Computed values

According to PBEsol, SrRu2GeP (No. 107) has a cell volume per atom of 17.8 A^3/atom.
At the MACE-MPA-0 (machine-learned potential) level, NiInCu2 (I-4m2) shows a cell volume per atom of 13.8 A^3/atom.
According to HSE06, ZrV3Co2 (No. 42) has a cell volume per atom of 13.7 A^3/atom.
At the MACE-MPA-0 (machine-learned potential) level, cubic GeTe shows a cell volume per atom of 27.1 A^3/atom. Experimentally, it has a volume of 27.16 Å³/atom (diffraction).